Simulation summary

At the r²SCAN+rVV10 level, a Hf dopant on a Ca site in orthorhombic calcium zirconate (1 in 8) shows a calculated max. energy gap near EF of 4.786 eV and a calculated energy gap between occupied and unoccupied states of 0.000 eV.

According to HSE, MgZnSiO4 (Pmc21) has a calculated max. energy gap near EF of 5.484 eV and a calculated energy gap between occupied and unoccupied states of 5.484 eV.

According to HSE, YScInN3 (P2/m) has a calculated max. energy gap near EF of 2.136 eV and a calculated energy gap between occupied and unoccupied states of 2.136 eV.

According to DFT-LDA, a Nb dopant on a Si site in wurtz-stannite Cu2HgSiS4 (1 in 4) has a calculated max. energy gap near EF of 0.700 eV and a calculated energy gap between occupied and unoccupied states of 0.000 eV.

According to HSE, Ba3SiO (Imma) has a calculated max. energy gap near EF of 0.369 eV and a calculated energy gap between occupied and unoccupied states of 0.369 eV. Measurements on Ba3SiO (orthorhombic inverse perovskite, Pnma) find a band gap of 0.62 eV (ceramic, 300 K, diffuse reflectance).

At the HSE level, BaYSe2F (P4/mmm) shows a calculated max. energy gap near EF of 2.317 eV and a calculated energy gap between occupied and unoccupied states of 2.317 eV.

According to HSE, a neutral Te antisite on the Se site in Cd6SSe2Te3 (Pmm2) (24-atom cell) has a calculated max. energy gap near EF of 1.329 eV and a calculated energy gap between occupied and unoccupied states of 1.329 eV.

At the GGA-PBEsol level, ordered BaSe0.5Te0.5 (Pmmn) shows a calculated max. energy gap near EF of 1.516 eV and a calculated energy gap between occupied and unoccupied states of 1.516 eV.

At the GGA-PBEsol level, a neutral B vacancy (site 2 of 3) in ScAl2B3N6 (Cm) (36-atom cell) shows a calculated max. energy gap near EF of 1.740 eV and a calculated energy gap between occupied and unoccupied states of 0.521 eV.

At the r²SCAN+D3(BJ) level, an As dopant on an O site (2-fold site) in CuSiO3 (copper metasilicate) (Pmma) (1 in 24) (remark: not the ground state; doubtful) shows a calculated max. energy gap near EF of 0.671 eV. In experiments on undoped CuSiO3 (dehydrated dioptase, R-3), the band gap is 3.52 eV (powder, 300 K, UV-VIS reflectance).

At the PBEsol+D3 level, La substituting for Ba in BaI2O6 (C2/c) (1 in 4) shows a calculated max. energy gap near EF of 3.022 eV and a calculated energy gap between occupied and unoccupied states of 0.000 eV.

At the GGA-PBEsol level, a neutral Cr interstitial in K3CrH6 (Fm-3m) (40-atom cell) shows a calculated max. energy gap near EF of 0.555 eV and a calculated energy gap between occupied and unoccupied states of 0.000 eV.